Co4Pd3 [I4/mmm] was studied in r2SCAN, where its net magnetic moment equals 1.24 μB per atom.
C12H18N2O3S [P-1] was studied in r2SCAN+rVV10, where its bulk modulus equals 10 GPa.
CaAg3 [Pmmn] was studied in r2SCAN, where its states at the Fermi level per eV per atom of its element (Ca 3d) equals 0.43 and its states at the Fermi level per eV per atom of its element (Ag 4d) equals 0.032.
Pt3Rh3Ta2 [Pmmm] was studied in r2SCAN, where its elastic constant (C11) equals 433 GPa, its elastic constant (C12) equals 217 GPa, its elastic constant (C13) equals 217 GPa, its elastic constant (C22) equals 432 GPa, its elastic constant (C23) equals 218 GPa and its elastic constant (C33) equals 429 GPa.
MnNiTe6 [R-3] was studied in r2SCAN, where its sizes of spin moments (with spin-orbit coupling, Mn) equals 3.71 μB.
Within r2SCAN, Sn2Pd4YCa [P-6m2] is found to have a mean Bader charge (Ca) of 1.41 e, a mean Bader charge (Y) of 1.80 e, a mean Bader charge (Pd) of -0.89 e and a mean Bader charge (Sn) of 0.18 e.
GaF2 [C2/c] was studied in r2SCAN, where its elastic constant (C46) equals -5.5 GPa.
Within r2SCAN, Y8Ge3SeS4 [R-3m] is found to have a mean Bader basin volume (Y) of 15.8 Å³, a mean Bader basin volume (Ge) of 33.3 Å³, a mean Bader basin volume (Se) of 31.2 Å³ and a mean Bader basin volume (S) of 29.1 Å³.
Within r2SCAN, Co2RaN2 [I4/mcm] (remark: One compound that might be among its lowest competing phases, RaCoN (structure by analogy, space group Pnma, with 60 atoms in its primitive cell), went uncalculated, so the energy above the hull may be too low) is found to have an energy above hull of 22 meV/atom.
Within r2SCAN, KAg2InF6 [P21/c] is found to have a hole mass (along b) of 5.9 m_e and a hole mass (at 10° from a) of 9.8 m_e.
Within r2SCAN, KGd(CO3)2 [C2/c] is found to have a quadrupole coupling size (Gd) of 216 MHz, a highest NQR line (Gd) of 125 MHz, a field gradient Vzz (C) of 2.91 ×10²¹ V/m² and a field gradient's asymmetry (C) of 0.24.
Within r2SCAN, Pt3IrMg4 [P4/mmm] is found to have an absorption of a small sphere in water (400 to 700 nm) of 21 μm²/μm³ and an absorption of a small sphere in water (700 to 1350 nm) of 3.4 μm²/μm³.
Pt9La2Ba [R-3m] was studied in r2SCAN, where its mean Bader charge (Ba) equals 1.31 e, its mean Bader charge (La) equals 1.63 e and its mean Bader charge (Pt) equals -0.51 e.
RuMnLaC2 [I-4m2] was studied in r2SCAN, where its reflectance (450 nm) equals 46 %, its reflectance (550 nm) equals 50 %, its reflectance (633 nm) equals 51 % and its reflectance (650 nm) equals 52 %.
Mn2O5P [Pnma] was studied in r2SCAN+U, where its electron mass (along b) equals 2.8 m_e, its electron mass (along c) equals 2.9 m_e and its electron mass (along a) equals 3.2 m_e.
IrRu7O16 [Immm] was studied in r2SCAN, where its shear modulus equals 108 GPa, its Young's modulus equals 286 GPa, its Poisson ratio equals 0.32, its density equals 7.62 g/cm³, its hydrostatic bulk modulus equals 261 GPa and its universal anisotropy index equals 3.0.
ordered BaMg0.5Zn3.5 [P-4m2] was studied in r2SCAN, where its mean Bader charge (Ba) equals 1.20 e, its mean Bader charge (Mg) equals 1.30 e and its mean Bader charge (Zn) equals -0.53 e.
ZnCuLa [Pnma] was studied in r2SCAN, where its width of hyperbolic range equals 0.00 eV and its mean interband ε2 from 800 to 2500 nm equals 53.
Within r2SCAN, TiGa2 [Cmmm] is found to have a permittivity at 633 nm (ε1) of 6.3 and a permittivity at 633 nm (ε2) of 23.
Experimentally, CdO (Fm-3m) has a band gap of 0.84 eV (100 K, thermoreflectance). cadmium(II) oxide [P6_3/m] was studied in r2SCAN, where its calculated band gap equals 0.50 eV.
Within r2SCAN, CuNaSe [P4/nmm] is found to have a bulk over shear modulus of 1.98, a longitudinal sound speed of 3.97 km/s, a transverse sound speed of 2.18 km/s, a mean sound speed of 2.43 km/s, a Debye temperature of 273 K and a minimum lattice thermal conductivity of 0.66 W/(m K).
Within r2SCAN, 6H-Ru2GdBa3O9 is found to have an electrons per atom (filled shells, Ba 5p) of 5.9, a band centre from the valence band top (filled shells, Ba 5p) of -12.17 eV, an electrons per atom (filled shells, Gd 5d) of 1.3, a band centre from the valence band top (filled shells, Gd 5d) of -3.77 eV, an electrons per atom (filled shells, Gd 4f) of 7.1 and a band centre from the valence band top (filled shells, Gd 4f) of -3.11 eV.
Within r2SCAN, Y4Ni2InSi4 [C2/m] is found to have a colour CIELAB (L*) of 76, a colour CIELAB (a*) of 0.00, a colour CIELAB (b*) of 4 and a colour CIELAB (C*) of 4.
Within r2SCAN, AuPtCa2 [P2_1/m] is found to have a volume of 23.9 Å³ per atom.